Calculated properties

We ran r2SCAN on KNbO3 in Ima2 and found that its atomic volume is 14.9 Å³ per atom. As measured, KNbO3 (P4mm) has a volume of 12.98 Å³/atom (diffraction).

When Li2Co3F12 in P1 is calculated with r2SCAN+U, the formation energy per atom is -2.26 eV per atom.

When Hf2CS2 in P-3m1 is calculated with HSE06, the calculated VBM–CBM gap is 0.00 eV.

We ran HSE06 on thorium nitride bromide in P4/nmm and found that its calculated minimum direct energy gap is 3.66 eV.

When Rb3AuTe in P63/m is calculated with r2SCAN+rVV10, the atomic volume is 40.9 Å³ per atom.

We ran r2SCAN+rVV10 on LiCdI3 in P3m1 and found that its calculated monolayer Eg,dir − Eg is 0.24 eV, its monolayer ionization potential is 6.42 eV, its vacuum level offset ΔE_vac between the two sides of an isolated layer is 1.57 eV, its calculated ΔEg (free-standing 1L − bulk) is -0.28 eV and its areal magnetization of an isolated monolayer is 0 μB per nm².

When tetragonal LaPt2Ge2 (NM calculation) is calculated with r2SCAN, the atomic volume is 19.5 Å³ per atom.

When Hf2TeO6 in P21 is calculated with r2SCAN, the high-frequency dielectric constant ε∞ (r2SCAN) is 4.31.

We ran HSEsol on KNaAl2S4 in I422 and found that its calculated minimum direct energy gap is 4.46 eV, its mass per unit volume is 2.42 g/cm^3 and its decomposition energy (negative if stable) is 55 meV per atom.

When cesium azide in R-3m is calculated with HSE06, the calculated VBM–CBM gap is 4.97 eV.

We ran r2SCAN+U on cobalt metagermanate in P-31c and found that its formation energy per atom is -1.65 eV per atom.

When LiYSiO4 in Cc is calculated with the RPA on formation and cohesion (on PBEsol's orbitals), the formation energy in the random phase approximation is -3.23 eV per atom and the RPA cohesive energy is 6.01 eV per atom.

When zinc molybdate in Fd-3m is calculated with r2SCAN, the atomic volume is 13.1 Å³ per atom. Experiment gives ZnMoO4 (P-1) a volume of 14.27 Å³/atom (diffraction).

When HfMnSb in P63/mmc is calculated with r2SCAN, the mass per unit volume is 10.36 g/cm^3, the decomposition energy (negative if stable) is 141 meV per atom, the cohesion energy is 4.32 eV per atom and the total density of states (TDOS) at EF is 0.56 per eV per atom.

When SiH2F2·H2O in Cc is calculated with r2SCAN+D4, the mass per unit volume is 1.77 g/cm^3 and the decomposition energy (negative if stable) is 197 meV per atom.

When Ni2MnO4 in Imma is calculated with r2SCAN+U, the mass per unit volume is 5.53 g/cm^3.

We ran PBE on ScPtAuIn in F-43m and found that its shear modulus of elasticity is 27.6 GPa and its modulus of elasticity in tension is 77 GPa.

When ε-iron monosilicide is calculated with r2SCAN, the formation energy per atom is -0.28 eV per atom. In experiments on FeSi (P213), the formation enthalpy is -78.9 kJ/mol (298 K).

We ran r2SCAN on Co5Be4P in R-3m and found that its net magnetic moment μ is 0.00 μB per atom.

We ran r2SCAN on RbFe4Ni3As2 in R-3m and found that its mass per unit volume is 6.55 g/cm^3, its cohesion energy is 4.12 eV per atom and its total density of states (TDOS) at EF is 0.72 per eV per atom.

We ran r2SCAN+rVV10 on InAlP2 in I-42d and found that its calculated VBM–CBM gap is 1.93 eV. As measured, Al0.5In0.5P (alloy, F-43m) has a smallest direct gap of 2.61 eV (film, 6e+17 carriers per cm³, p-type cladding layer in laser structure, photoreflectance).

When NaLi3N4 in Pmmm (NM calculation) is calculated with r2SCAN, the atomic volume is 10.8 Å³ per atom.

When VP2O7 in C2/c is calculated with PBE, the atomic volume is 13.2 Å³ per atom. Measurements on VP2O7 (C2/c) find a volume of 12.21 Å³/atom (diffraction).

We ran r2SCAN on HfCuGe in I4/mmm and found that its atomic volume is 15.9 Å³ per atom.